At the DFT (PBEsol) level, sphalerite (ZnS) (uniaxially strained by +1% along [110]) shows a D_calc of 4.206 g/cm3, an avg. NN distance rNN of 2.318 Å, a shortest S–neighbor distance in the first coordination shell of 2.318 Å and a longest S bond length in the first coordination shell of 2.322 Å. In the lab, unstrained ZnS (β (cubic), F-43m) shows a density of 4.1 g/cm³ (theoretical density). At the DFT (PBEsol) level, tetragonal CaNi2P2 (I4/mmm) shows a D_calc of 5.269 g/cm3, an avg. NN distance rNN of 2.399 Å, a length of lattice vector a of 3.865 Å, a unit-cell edge length c of 9.258 Å and an average Ca-site bond length (16 nearest neighbors) of 2.990 Å. In experiments on it, a = 3.916, c = 9.363 Å. According to DFT (PBEsol), defect chalcopyrite CdGa2Te4 (I-4) has a D_calc of 5.763 g/cm3, an avg. NN distance rNN of 2.659 Å, a length of lattice vector a of 6.103 Å, a unit-cell edge length c of 11.79 Å and an average Te-site bond length (3 nearest neighbors) of 2.696 Å. As measured, CdGa2Te4 (I-4) has a density of 5.77 g/cm³ (defect chalcopyrite) and a = 6.093, c = 11.81 Å (thiogallate). According to DFT (PBEsol), L12 LuAl3 has a D_calc of 5.971 g/cm3, an avg. NN distance rNN of 2.930 Å, a length of lattice vector a of 4.144 Å and an average Lu-site bond length (12 nearest neighbors) of 2.930 Å. In the lab, it shows a = 4.186 Å. At the DFT (PBEsol) level, rhombohedral Ba2CuO2Br (R-3m) shows a D_calc of 4.933 g/cm3, an avg. NN distance rNN of 2.313 Å, a length of lattice vector a of 4.254 Å, a unit-cell edge length c of 29.00 Å and an average Br-site bond length (6 nearest neighbors) of 3.407 Å. In experiments on it, a = 4.281, c = 29.417 Å. According to DFT (PBEsol), Al2SbP (P-4m2) has a D_calc of 3.510 g/cm3, an avg. NN distance rNN of 2.470 Å, an average distance from Sb to its 4 nearest neighbors of 2.611 Å and an average distance from P to its 4 nearest neighbors of 2.423 Å. At the DFT (PBEsol) level, B1 SrSe (uniaxially strained by -1.6% along [110]) shows a D_calc of 4.688 g/cm3, an avg. NN distance rNN of 3.085 Å, a shortest Sr–neighbor distance in the first coordination shell of 3.085 Å, a longest Sr bond length in the first coordination shell of 3.101 Å and a mean transverse strain ε_trans of 0.435 %. As measured, unstrained SrSe (rock-salt, Fm-3m) has a density of 4.53 g/cm³ (calculated density). At the DFT (PBEsol) level, NaI (Fm-3m) shows a D_calc of 3.798 g/cm3, an avg. NN distance rNN of 3.200 Å, a length of lattice vector a of 6.400 Å and an average Na-site bond length (6 nearest neighbors) of 3.200 Å. Experiment gives NaI (Fm-3m) a density of 3.67 g/cm³ (nominal density) and a = 6.473 Å (rocksalt, 298 K). At the r2SCAN meta-GGA level, tetragonal NbZrTi2N4 (P4/mmm) shows a D_calc of 6.606 g/cm3, an avg. NN distance rNN of 2.155 Å, a length of lattice vector a of 3.102 Å, a unit-cell edge length c of 8.774 Å and an average Nb-site bond length (6 nearest neighbors) of 2.186 Å. According to DFT (PBEsol), rhombohedral Li3Zn2 (R-3m) has a D_calc of 3.449 g/cm3, an avg. NN distance rNN of 2.616 Å, a length of lattice vector a of 4.301 Å, a unit-cell edge length c of 13.67 Å and an average Zn-site bond length (14 nearest neighbors) of 2.833 Å. According to DFT (PBEsol), C15 LaNi2 has a D_calc of 8.997 g/cm3, an avg. NN distance rNN of 2.704 Å, a length of lattice vector a of 7.233 Å and an average Ni-site bond length (6 nearest neighbors) of 2.557 Å. In the lab, it shows a = 7.247 Å (diffraction). At the DFT (PBEsol) level, hexagonal HfBe7 (P-6m2) shows a D_calc of 4.768 g/cm3, an avg. NN distance rNN of 2.288 Å, a length of lattice vector a of 5.139 Å, a unit-cell edge length c of 3.678 Å, an average distance from Be to its 12 nearest neighbors of 2.461 Å and an average distance from Hf to its 12 nearest neighbors of 2.540 Å. At the DFT (PBEsol) level, ZnSe (uniaxially strained by +2% along [001]) shows a D_calc of 5.323 g/cm3, an avg. NN distance rNN of 2.446 Å, a shortest Zn–neighbor distance in the first coordination shell of 2.446 Å, a longest Zn bond length in the first coordination shell of 2.446 Å and a mean transverse strain ε_trans of -0.732 %. Measurements on unstrained ZnSe (zincblende, F-43m) find a density of 5.27 g/cm³. According to DFT (PBEsol), cubic MoAu3 (Fm-3m) (remark: not the ground state) has a D_calc of 17.16 g/cm3, a length of lattice vector a of 6.429 Å and an average distance from Au to its 8 nearest neighbors of 2.784 Å. At the DFT (PBEsol) level, tetragonal RuCoNiAl3 (P4mm) shows a D_calc of 6.841 g/cm3, an avg. NN distance rNN of 2.494 Å, a length of lattice vector a of 2.925 Å, a unit-cell edge length c of 8.499 Å and an average Co-site bond length (14 nearest neighbors) of 2.658 Å. According to DFT (PBEsol), cubic TaNiSi (F-43m) has a D_calc of 10.07 g/cm3, an avg. NN distance rNN of 2.430 Å, a length of lattice vector a of 5.611 Å and an average Ta-site bond length (4 nearest neighbors) of 2.430 Å. At the DFT (PBEsol) level, tetragonal ZrV2C3 (I4/mmm) shows a D_calc of 6.233 g/cm3, an avg. NN distance rNN of 2.049 Å, a length of lattice vector a of 3.081 Å, a unit-cell edge length c of 12.86 Å and an average V-site bond length (6 nearest neighbors) of 2.150 Å. According to DFT (PBEsol), trigonal YAl2N3 (P-3m1) has a D_calc of 4.980 g/cm3, an avg. NN distance rNN of 2.138 Å, a length of lattice vector a of 3.081 Å, a unit-cell edge length c of 7.497 Å and an average Y-site bond length (6 nearest neighbors) of 2.314 Å. At the r2SCAN meta-GGA level, tetragonal TiGa2 (I4/mmm) shows a D_calc of 6.489 g/cm3, an avg. NN distance rNN of 2.758 Å, a length of lattice vector a of 2.991 Å, a unit-cell edge length c of 10.72 Å and an average Ga-site bond length (12 nearest neighbors) of 2.846 Å. According to DFT (PBEsol), CoCuAl3 (P3m1) has a D_calc of 4.888 g/cm3, an avg. NN distance rNN of 2.409 Å, a length of lattice vector a of 4.038 Å, a unit-cell edge length c of 4.893 Å and an average Co-site bond length (11 nearest neighbors) of 2.529 Å. At the DFT (PBEsol) level, β-cristobalite-type GeO2 (I-42d) shows a D_calc of 3.594 g/cm3, an avg. NN distance rNN of 1.754 Å, a length of lattice vector a of 5.078 Å, a unit-cell edge length c of 7.498 Å and an average Ge-site bond length (4 nearest neighbors) of 1.754 Å. In the lab, GeO2 (phase not stated) shows a density of 4.25 g/cm³. At the DFT (PBEsol) level, trigonal AgNiSn2 (P-3m1) shows a D_calc of 8.682 g/cm3, an avg. NN distance rNN of 2.621 Å, a length of lattice vector a of 4.076 Å, a unit-cell edge length c of 5.369 Å and an average Ni-site bond length (8 nearest neighbors) of 2.621 Å. According to DFT (PBEsol), tetragonal NiCuAl2 (P4/mmm) has a D_calc of 5.977 g/cm3, an avg. NN distance rNN of 2.515 Å, a length of lattice vector a of 4.114 Å, a unit-cell edge length c of 2.892 Å and an average Ni-site bond length (12 nearest neighbors) of 2.643 Å. According to r2SCAN meta-GGA, cubic RuRh3 (Pm-3m) has a D_calc of 12.41 g/cm3, an avg. NN distance rNN of 2.686 Å, a length of lattice vector a of 3.799 Å, an average distance from Rh to its 12 nearest neighbors of 2.686 Å and an average distance from Ru to its 12 nearest neighbors of 2.686 Å.